{"compound": "3R-MoS2", "system": "ultrathin sheet, thickness 1 layer", "method": "r²SCAN+rVV10", "electron affinity [eV]": 4.23, "lab value": "MoS2 (P63/mmc): electron affinity 4 eV"}
{"compound": "monoclinic ZrO2", "space_group": "P21/c", "system": "(010) surface, 5.2 Å film", "method": "PBEsol", "electron affinity [eV]": 1.58, "lab value": "ZrO2 (phase not stated): electron affinity 2.5 eV"}
{"compound": "MoSTe", "space_group": "P3m1", "system": "ultrathin sheet, thickness 1 layer", "method": "LDA", "remark": "doubtful", "electron affinity [eV]": 4.98}
{"compound": "AlScN2(10-10)", "space_group": "R-3m", "system": "5.3 Å thick film", "method": "PBE", "electron affinity [eV]": 3.75}
{"compound": "3R-MoSSe", "space_group": "R3m", "system": "ultrathin sheet, 3-layer stack", "method": "PBE+D3(BJ)", "remark": "doubtful", "electron affinity [eV]": 3.57}
{"compound": "SiGeO4(100)", "space_group": "Cmmm", "system": "6.1 Å thick film", "method": "PBE0@PBE", "electron affinity [eV]": 4.45}
{"compound": "KF", "system": "(110) film, about 11 Å thick", "method": "PBEsol", "electron affinity [eV]": 0.83}
{"compound": "ZnSiN2(11-20)", "space_group": "P3m1", "system": "4.6 Å thick film", "method": "revPBE+D3(BJ)", "electron affinity [eV]": 4.26}
{"compound": "AlBP2(11-20)", "space_group": "P3m1", "system": "3.5 Å thick film", "method": "PBEsol", "electron affinity [eV]": 4.45}
{"compound": "Th2S3-type Ti2O3", "space_group": "Pnma", "system": "(100) surface, 3.9 Å film", "method": "LDA+U", "electron affinity [eV]": 4.09}
{"compound": "Sb2Te3", "space_group": "R-3m", "system": "ultrathin sheet, thickness 1 layer", "method": "PBE+D3(BJ)", "electron affinity [eV]": 4.13}
{"compound": "Bi2O2Se(101)", "space_group": "I4/mmm", "system": "3.7 Å thick film", "method": "PBE+D4", "electron affinity [eV]": 3.42}
{"compound": "AlGaInSb3(100)", "space_group": "Imm2", "system": "11.1 Å thick film", "method": "PBEsol", "electron affinity [eV]": 4.14}
{"compound": "PtPdS2", "system": "(100) slab, thickness ≈ 9 Å, indexed as {101} in the underlying tetragonal cell", "method": "LDA", "electron affinity [eV]": 5.59}
{"compound": "ThTe3", "space_group": "P21/m", "system": "ultrathin sheet, thickness 1 layer", "method": "rVV10", "electron affinity [eV]": 5.01}
{"compound": "SnSi3(100)", "space_group": "P2/m", "system": "17.1 Å layer with hydrogen surface passivation", "method": "r2SCAN", "electron affinity [eV]": 3.93}
{"compound": "Sc3Al2N5", "space_group": "Immm", "system": "(001) surface, 7.6 Å film", "method": "PBEsol", "electron affinity [eV]": 2.89}
{"compound": "PtZrSi(110)", "space_group": "F-43m", "system": "10.7 Å thick film", "method": "HSE06@PBE", "remark": "doubtful: the step to a band edge, which was taken from another method's bands, may not hold here", "electron affinity [eV]": 3.56}
{"compound": "Al2O3(11-20)", "space_group": "R3m", "system": "10.6 Å thick film", "method": "r2SCAN", "electron affinity [eV]": 2.83, "lab value": "Al2O3 (phase not stated): electron affinity 1.35 eV"}
{"compound": "chalcopyrite-type SnZnSb2(110)", "system": "8.9 Å thick film", "method": "PBEsol", "electron affinity [eV]": 4.49}
{"compound": "MgHgSeTe(11-20)", "space_group": "R3m", "system": "9.0 Å thick film", "method": "PBE+D3(BJ)", "electron affinity [eV]": 3.77}
{"compound": "Pt4SeS7", "space_group": "P3m1", "system": "ultrathin sheet, 2-layer stack", "method": "r²SCAN+D3(BJ)", "remark": "doubtful", "electron affinity [eV]": 4.96}
{"compound": "Ga2BaAs2(010)", "space_group": "P21/c", "system": "19.7 Å thick film", "method": "PBE+D3(BJ)", "electron affinity [eV]": 2.61}
{"compound": "SiGe", "space_group": "Imm2", "system": "(010) surface, 12.9 Å film, hydrogen-capped", "method": "HSE06", "electron affinity [eV]": 3.62}
{"compound": "TiSiC2(11-20)", "space_group": "R3m", "system": "6.3 Å thick film", "method": "LDA", "electron affinity [eV]": 3.53}
{"compound": "Ga4AsSb3(010)", "space_group": "Cm", "system": "4.3 Å thick film", "method": "HSE06+D3(BJ)", "electron affinity [eV]": 3.64}
{"compound": "SnMgN2(11-20)", "space_group": "R3m", "system": "10.1 Å thick film", "method": "PBE", "electron affinity [eV]": 4.66}
{"compound": "AlN(10-10)", "system": "13.5 Å thick film", "method": "PBEsol", "electron affinity [eV]": 3.01, "lab value": "AlN (P63mc): electron affinity 1.9 eV"}
{"compound": "InB2N3", "space_group": "R-3c", "system": "sheet, 2 layers", "method": "HSE06@PBE", "electron affinity [eV]": 2.63}
{"compound": "Tl2ClI", "space_group": "Amm2", "system": "ultrathin sheet, 3-layer stack", "method": "LDA", "remark": "doubtful", "electron affinity [eV]": 3.81}
{"compound": "LaSO(110)", "space_group": "Cmce", "system": "8.2 Å thick film", "method": "PBE", "electron affinity [eV]": 1.85}
{"compound": "zinc-blende CdS(110)", "system": "10.4 Å thick film", "method": "PBE+D3", "electron affinity [eV]": 4.40, "lab value": "CdS (P63mc): electron affinity 4.8 eV (single crystal, photoemission)"}